DFT results

With DFT-LDA, we obtain for a neutral In vacancy in InAlPAs [Pmm2] (32-atom cell, from the pure elements) a formation energy of 3.8 eV. Calculations on the (010) surface plane of ordered Sn0.5Si0.5O2 [Cmmm, orthorhombic] (12.8 Å film) with rigid-ion Morse (force field) yield a surface formation energy of 1.9 J/m². With DFT (PBEsol), we obtain for a (110) film of Cu (about 9 Å thick) a near-Fermi-level density of states (DOS, window half-width ≈ 0.2 eV) of 0.288 states/eV per atom. With PBE+D3(BJ), we obtain for NbWSe4 [Cm, monoclinic] a lattice parameter a of 12.59 Å, a lattice constant b of 3.358 Å, a unit cell dimension c of 5.814 Å, a density of 8.108 g/cm³, a mean nearest-neighbor separation of 2.546 Å and a conventional unit-cell parameter β of 98.95 deg. With DFT (PBE), we obtain for yttrium niobate [P2_1, monoclinic] a theoretical bandgap of 2.6 eV. In experiments on YNbO4 (C2/c), the band gap is 4.4 eV (transmittance). With PBE+D3(BJ), we obtain for an antimony substitutional on selenium (Sb_Se) in Hf2ZrS5Se [P3m1, trigonal] (1 in 4) (remark: doubtful: the moment doesn't fit the electron count, so bands are partly filled on this k-mesh) a net spin magnetic moment per cell of 0.668 Bohr magnetons and a maximum spin magnetic moment on a single atom of 0.129 Bohr magnetons. Calculations on Fe2Co5 [C2/m, monoclinic] with DFT (r2SCAN) yield a near-Fermi-level density of states (DOS, window half-width ≈ 0.2 eV) of 0.656 states/eV per atom, a spin polarization near the Fermi level of -59.09 % and a maximum spin magnetic moment on a single atom of 2.913 Bohr magnetons. With DFT (PBEsol), we obtain for the (001) surface of InTaS2Se2 [P21/c] (9.5 Å film) an electron affinity χ of 4.7 eV. Calculations on a thin film exposing the (110) face of PtNiGeSi (about 7 Å thick ({110} on the underlying tetragonal axes), with Hf for the outermost Ge) with DFT (r2SCAN) yield a work function Φ of 3.5 eV. Calculations on an isolated sheet of ordered In0.5Ga0.5Se [P-3m1, trigonal] (2 layers) with DFT-LDA yield an ionization potential of 5.7 eV. With DFT (PBEsol), we obtain for a zirconium substitutional on hafnium (Zr_Hf) (next to 6 N) in Hf2Ti2CN3 [R3m, rhombohedral] (12.5% Zr) a near-Fermi-level density of states (DOS, window half-width ≈ 0.4 eV) of 0.337 states/eV per atom. With vdW-DF-cx, we obtain for neutral aluminum on the platinum site (Al_Pt) in PtInAl [F-43m, cubic] (24-atom cell, from the pure elements) (remark: doubtful: it includes the strain energy of another functional's geometry) a formation energy of 2.0 eV. Calculations on the (10-10) surface plane of dihafnium sulfide [P6_3/mmc, hexagonal] (5.8 Å film) with DFT (PBEsol) yield a near-Fermi-level density of states (DOS, window half-width ≈ 0.2 eV) of 1.215 states/eV per atom. Calculations on the (001) surface of SrSi2 [P4332] (8.2 Å film) with hybrid DFT (HSE06) yield a theoretical bandgap of 0.0 eV. When bulk SrSi2 (SrSi2 type, P4332) is measured, the band gap is 0.04 eV (thermal gap from carrier density at 180-300 K, Hall carrier density). With DFT (PBEsol), we obtain for divanadium carbide [P-3m1, trigonal] a lattice parameter a of 2.859 Å, a unit cell dimension c of 4.478 Å, a density of 5.966 g/cm³, a mean nearest-neighbor separation of 2.004 Å and a minimum nearest-neighbour distance of 2.004 Å. In the lab, V2C (P-3m1) shows a = 2.906, c = 4.597 Å (Mo2C type, pseudohexagonal) and a density of 5.75 g/cm³ (Mo2C type, x-ray). Calculations on ordered Ta2.5Nb0.5Sb [P-4m2, tetragonal] with MACE-MPA-0 (machine-learned potential) yield a volume of 19 Å3/atom. With DFT (PBE), we obtain for YPb2TaO6 [Amm2] an orientationally averaged effective hole mass (harmonic average) of 0.765 m0, a Hill shear modulus of 16.69 GPa and an E_Hill of 46.20 GPa. Calculations on the (111) surface of fluorite-type CoSi2 [Fm-3m] (18.4 Å film) with DFT (PBEsol) yield a near-Fermi-level density of states (DOS, window half-width ≈ 0.2 eV) of 0.487 states/eV per atom. Calculations on a gallium substitutional on zinc (Ga_Zn) in zinc metagermanate ilmenite (1 in 8) with PET-OMat-S+D3(BJ) (machine-learned potential) yield a ΔE_sub of 0.0 eV. Calculations on a sheet of Nb2W3S5Se5 [Cm] (1 layer) with PBE+D3(BJ) (remark: doubtful) yield an electron affinity χ of 5.4 eV. Calculations on a neutral Ge vacancy (next to 4 Ge) in SnGe3 [P3m1] (36-atom cell, Ge-rich) with DFT (PBEsol) yield a formation energy of 1.0 eV. Calculations on the (11-20) surface plane of α-nickel(II) sulfide [P6_3/mmc, hexagonal] (8.5 Å film) with DFT (r2SCAN) yield a mean nearest-neighbor separation of 2.241 Å, a slab thickness between the outermost nuclei of 6.926 Å and a minimum nearest-neighbour distance of 2.185 Å. Calculations on the (001) surface plane of B1 tantalum carbide (9.0 Å film) with DFT (PBE) yield a mean nearest-neighbor separation of 2.140 Å, a slab thickness between the outermost nuclei of 6.827 Å and a minimum nearest-neighbour distance of 2.050 Å. Calculations on Co3NiSi8 [Pm-3m, cubic] with DFT (PBEsol) yield a lattice parameter a of 5.322 Å. With SevenNet-l3i5 (machine-learned potential), we obtain for Fe3InC [Pm-3m] an isotropic aggregate VP of 6.221 km/s, a shear sound speed (polycrystalline) of 2.500 km/s and a Debye temperature (elastic) of 373.1 K. With DFT (PBEsol), we obtain for the (11-20) surface plane of RuIr [P-6m2, hexagonal] (9.5 Å film) (remark: doubtful) a near-Fermi-level density of states (DOS, window half-width ≈ 0.2 eV) of 1.343 states/eV per atom. Calculations on the (010) surface of IrRhPd2 [C2/m] (5.4 Å film) with DFT (PBEsol) yield a mean nearest-neighbor separation of 2.561 Å, a slab thickness between the outermost nuclei of 4.155 Å and a minimum nearest-neighbour distance of 2.501 Å. Calculations on the (100) surface plane of FeB-type titanium monosilicide [Pnma, orthorhombic] (9.8 Å film) with DFT (PBE) yield a surface formation energy of 2.3 J/m². With PBE+D3(BJ), we obtain for an isolated sheet of 2H ε-gallium selenide (2 layers) a mean nearest-neighbor separation of 2.468 Å, a thickness between the outermost atoms of 12.79 Å and an average spacing between adjacent layers of 7.962 Å. With MACE-MPA-0 (machine-learned potential), we obtain for FeCo2Ni5 [Pm, monoclinic] a bulk modulus B0 of 201 GPa. Calculations on Y2AlSi2 [Immm, orthorhombic] with DFT (r2SCAN) yield a near-Fermi-level density of states (DOS, window half-width ≈ 0.2 eV) of 0.436 states/eV per atom. Calculations on Sc2YInO6 [R3, rhombohedral] with DFT (PBEsol) (remark: doubtful) yield an orientationally averaged effective hole mass (harmonic average) of 1.746 m0.